Task: estimate the DFT-PBEsol result for In₂AlP₃ (space group P1).
Answer: volume per atom 24 Å3/atom

Task: estimate the PET-OMat-S (machine-learned potential) result for SnC (space group P3m1).
Answer: volume per atom 17 Å3/atom

Task: estimate the PET-OMat-S (machine-learned potential) result for B₃SbAs₂ (space group Imm2).
Answer: volume per atom 15 Å3/atom

Q: What does MACE-MPA-0 (machine-learned potential) give for hexagonal close-packed Pb?
A: The volume per atom is 31 Å3/atom.
Measurements on it find a volume of 29.31 Å³/atom (diffraction).

Q: What does GFN1-xTB (tight binding) give for ordered Si₀.₅Ge₀.₅ (space group Fm3̄m)?
A: The volume per atom is 18 Å3/atom.

Q: What does DFT-PBE give for PdNi (space group R3̄m)?
A: The volume per atom is 13 Å3/atom.

Task: estimate the DFT (LDA) result for Ba₂SrCo₃O₆ (space group C2).
Answer: volume per atom 15 Å3/atom

Q: What does MACE-MPA-0 (machine-learned potential) give for Sn₃PbTe₄ (space group Pm3̄m)?
A: The volume per atom is 33 Å3/atom.